ZrTiCl4 [P-6m2] | r2SCAN+D4 | E_f -1.93 eV/atom
Pd3AgH [Pm-3m] | DFT-r2SCAN | cell volume per atom 12.9 Å^3/atom
SrAg2 [Imma] | DFT-r2SCAN | ρ(300 K) for 8 nm × 8 nm wire from r2SCAN 22.7 μΩ·cm
La6YTh [Fm-3m] | DFT-PBEsol | computed energy band gap 0.00 eV
Pb2TiO4 [Imm2] | DFT-r2SCAN | cell volume per atom 15.5 Å^3/atom
NbNS [P2_1/m] | r2SCAN+rVV10 | minimum optical phonon frequency at q = 0 50 cm⁻¹ | ω_max(Γ) with LO–TO splitting 729 cm⁻¹ | mean polar phonon frequency 156 cm⁻¹
Pd2SnPo [P-6m2] | DFT-PBE | computed energy band gap 0.00 eV
CdZnGe2O6 [R-3] | DFT-r2SCAN | highest hole effective mass in any crystal direction 5.07 m0 | splitting between the top two valence bands at the VBM 0.14 eV | minimum energy separation to the next conduction band for states near the CBM 2.48 eV | closest approach in energy of the top valence band to the next lower band around the VBM 0.00 eV | energy separation between the CBM and the opposite-spin conduction band edge 0.00 eV | abs(Ev↑ − Ev↓) 0.00 eV
rhombohedral Sb2Se3 [R-3m] | r2SCAN+D4 | E_f -0.27 eV/atom; vs lab value: Sb2Se3 (Pnma): formation enthalpy -30.5 kcal/mol, or -0.265 eV/atom (298 K, high-temperature calorimetry)
YBS3 [R32] | DFT-HSE06 | computed energy band gap 2.89 eV
sodium iodate [Pnma] | r2SCAN+rVV10 | cell volume per atom 14.3 Å^3/atom; vs lab value: volume 14.94 Å³/atom (diffraction)
FeSc2Te2 [I-42d], spin-restricted | DFT-r2SCAN | ρ 6.15 g/cm3 | E_coh per atom 4.24 eV/atom | DOS at EF 0.095 per eV per atom
Ca2InN [Cmcm] | DFT-r2SCAN | total solar absorptance of a smooth, flat surface 52 % | daylight transmittance at a film thickness of 200 nm 0.0 %
TaO2I [Cmcm] | DFT-r2SCAN (remark: without LO-TO splitting) | maximum zone-center phonon frequency (no LO-TO splitting) 789 cm⁻¹
PbHB2O4F [P1] | DFT-HSE06 | computed energy band gap 5.64 eV
LiZnGa [P63/mmc] | r2SCAN, from the optical spectrum | intraband plasma frequency 7.07 eV
diyttrium carbide [R-3m] | DFT-PBEsol | ρ 4.71 g/cm3 | DOS at EF 0.63 per eV per atom
LiSrSb [Pnma] | optB86b-vdW | E_f -1.02 eV/atom
LiMg2IO6 [R3] | DFT-r2SCAN | clamped-ion dielectric permittivity ε(∞) 3.09 | minimum optical phonon frequency at q = 0 190 cm⁻¹ | ω_max(Γ) with LO–TO splitting 779 cm⁻¹
MgPt4Al4 [P4/m] | DFT-PBE | E_f -0.91 eV/atom
SnSbTe [P4/nmm] | DFT-r2SCAN | ρ 6.47 g/cm3 | E_coh per atom 2.82 eV/atom | DOS at EF 0.167 per eV per atom
TlBiGe2Se6 [P1] | DFT-HSE06 | computed Eg^dir 2.27 eV
BaBi2S4 [Pnma] | G0W0 from r2SCAN (with r2SCAN's spin-orbit coupling added) | computed G0W0+SOC direct band gap 1.55 eV | computed G0W0+SOC direct–fundamental gap difference 0.14 eV
Ba2(IO3)(OH)3 [P31m] | DD-r2SCANH with spin-orbit coupling | computed energy band gap 6.21 eV